* hexagonal MgCu2 in No. 194: r2SCAN bulk modulus B 104 GPa; vs experiment: MgCu2 (Fd-3m): bulk modulus 87.99 GPa (298 K, adiabatic)
* tetragonal Sr3Ga2O6 in No. 139: r2SCAN bulk modulus B 126 GPa
* spinel ZnFe2O4: r2SCAN+U bulk modulus B 184 GPa; vs experiment: bulk modulus 174.8 GPa (franklinite, adiabatic, ultrasonic)
* Rb3TlRe4Se10 in R3: r2SCAN+rVV10 bulk modulus B 23 GPa
* cubic HfNi2Zn in No. 225: r2SCAN bulk modulus B 170 GPa
* monoclinic RbKSi6As6 in No. 6: r2SCAN+rVV10 bulk modulus B 30 GPa
* gamma-BiB3O6 in No. 14: r2SCAN bulk modulus B 135 GPa; vs experiment: BiB3O6 (C2): bulk modulus 38 GPa (high-pressure powder XRD)
* monoclinic Mg2VO3 in No. 12: r2SCAN+U bulk modulus B 173 GPa
* cubic BaMo2O6 in No. 225: r2SCAN+rVV10 bulk modulus B 220 GPa
* Si3Te5S in P21/c: r2SCAN bulk modulus B 16 GPa
* αII-VO(PO4): r2SCAN+U bulk modulus B 45 GPa
* YVO4 in I41/amd: r2SCAN+U bulk modulus B 139 GPa; vs experiment: bulk modulus 138 GPa
* monoclinic GeSi2As3 in No. 8: r2SCAN+rVV10 bulk modulus B 37 GPa
* monoclinic Fe3Pt7 in No. 12: r2SCAN bulk modulus B 234 GPa
* HfTiO4 in P21/c: r2SCAN bulk modulus B 206 GPa; vs experiment: HfTiO4 (columbite-type (alpha-PbO2), disordered cations, Pbcn): bulk modulus 147 GPa (ceramic, 300 K, high-pressure x-ray diffraction)
* monoclinic TlBi3Te2I6 in No. 5: r2SCAN+rVV10 bulk modulus B 12 GPa